Within HSE06, InLuO3 [#73] is found to have a magnetic moment of 0.00 μB per atom.
Within r2SCAN+rVV10, the (012) surface plane of Ag2Tl2GeTe4 [#13] (remark: perhaps lowered by a distortion) is found to have a surface energy of 0.22 J/m².
Within r2SCAN+rVV10, the (110) surface plane of Ga3Zr2 [#43] is found to have a surface energy of 2.00 J/m².
Within HSE06, Hg2CuBSe4 [#82] is found to have a calculated least direct gap of 0.76 eV and a calculated band gap with spin-orbit coupling of 0.66 eV.
The (221) surface plane of L12 PtFe3 was studied in r²SCAN, where its work function equals 4.54 eV.
SnS [#62] (temperature: 300) was studied in Boltzmann equation in PET-OMAD, on a structure that the potential relaxed and DFT didn't, where its share of the lattice thermal conductivity that is tunnelling between modes at 300 K by the Boltzmann equation in a learned potential equals 8.58 %, its share of the heat-carrying phonons' scattering that is by four-phonon collisions at 300 K by the Boltzmann equation in a learned potential equals 10.6 %, its free path beyond which half of the heat is carried at 300 K by the Boltzmann equation in a learned potential equals 5.9 nm, its lattice thermal conductivity along a at 300 K by the Boltzmann equation in a learned potential equals 1.07 W/(m K), its lattice thermal conductivity along b at 300 K by the Boltzmann equation in a learned potential equals 2.35 W/(m K) and its lattice thermal conductivity along c at 300 K by the Boltzmann equation in a learned potential equals 1.83 W/(m K). In the lab, it shows a thermal conductivity of 1.23 W/(m K) (polycrystal, 295 K, less the electrons' part, laser flash) and a thermal conductivity of 3.03 W/(m K) (single crystal, 298 K, lattice part, before Se alloying).
CrIn3Mg2S8 [#166] was studied in HSE06, on the structure from r2SCAN, where its electronic permittivity equals 5.75.
The (22-1) surface of Ca2V3O8 [C2/m] was studied in r²SCAN, where its surface energy equals 0.83 J/m².
Within r2SCAN+U, Nd3FeO6 [Cmc21] is found to have a density of 6.46 g/cm³ and an energy above competing phases of 9 meV/atom.
AlYCO [#186] was studied in rev-vdW-DF2, where its volume equals 13.4 Å³ per atom.
Ga4HgAs4S [#160] was studied in r2SCAN+rVV10, where its formation energy equals -0.41 eV per atom.
Within r²SCAN, Zr4BaS8 [#166] is found to have a volume of 27.1 Å³ per atom.
TaMg2N3 [#36] (temperature: 300, mass of: Ta, mass: 31.0) was studied in Boltzmann equation in r2SCAN, with Ta's mass set to 31, where its share of the lattice thermal conductivity that is tunnelling between modes at 300 K by the Boltzmann equation in r2SCAN, with one element's mass changed equals 0.69 %, its share of the heat-carrying phonons' scattering that is by four-phonon collisions at 300 K by the Boltzmann equation in r2SCAN, with one element's mass changed equals 3.0 %, its free path beyond which half of the heat is carried at 300 K by the Boltzmann equation in r2SCAN, with one element's mass changed equals 92.7 nm, its lattice thermal conductivity along a at 300 K by the Boltzmann equation in r2SCAN, with one element's mass changed equals 44.81 W/(m K), its lattice thermal conductivity along b at 300 K by the Boltzmann equation in r2SCAN, with one element's mass changed equals 48.97 W/(m K) and its lattice thermal conductivity along c at 300 K by the Boltzmann equation in r2SCAN, with one element's mass changed equals 59.12 W/(m K).
Within PBEsol, Ir2Sc7Te2 [#44] is found to have a density of 6.75 g/cm³, an energy above competing phases of 9 meV/atom and a states at Fermi level of 0.76 per eV per atom.
Within r²SCAN, Sr8Ga8O19 [Cm] is found to have a density of 5.46 g/cm³, an energy above competing phases of 50 meV/atom and a cohesive energy of 5.11 eV/atom.
lambda-LaBO3 was studied in HSE06+D3, where its magnetic moment equals 0.00 μB per atom.
Within r²SCAN, HfTl2Te3 [#11] is found to have a magnetic moment of 0.00 μB per atom.
HfBa2O4 [#139] was studied in r2SCANh, where its magnetic moment equals 0.00 μB per atom.
Within r²SCAN, Sn4La5 [#64] is found to have a formation energy of -0.93 eV per atom.
BiCs3O3 [#198] was studied in r2SCAN+rVV10, where its volume equals 27.1 Å³ per atom.
Hg2GeSiP4 [#82] (temperature: 300, grain: 1) was studied in r2SCAN+rVV10, where its lattice thermal conductivity in its best direction at 300 K by the Boltzmann equation in r2SCAN equals 2.82 W/(m K), its mean lattice thermal conductivity with one isotope of each element at 300 K by the Boltzmann equation in r2SCAN equals 2.73 W/(m K), its share of the heat-carrying phonons' scattering that is by four-phonon collisions at 300 K by the Boltzmann equation in r2SCAN equals 26.3 %, its free path beyond which half of the heat is carried at 300 K by the Boltzmann equation in r2SCAN equals 83.3 nm, its lattice thermal conductivity along a at 300 K by the Boltzmann equation in r2SCAN equals 2.82 W/(m K) and its lattice thermal conductivity along b at 300 K by the Boltzmann equation in r2SCAN equals 2.82 W/(m K).
Within r²SCAN, Mn2Te3O8 [C2/c] is found to have a bulk modulus of 45 GPa.
Hf(SO4)2 [Pnma] was studied in HSE06, where its calculated least direct gap equals 6.25 eV.
CuLaSb2 [#129] was studied in isotropic Eliashberg theory in r2SCAN, where its superconducting temperature by isotropic Eliashberg theory in r2SCAN equals 1.2 K. Experiment gives it a superconducting temperature of 1 K (by resistivity, magnetisation and heat capacity, on a single crystal).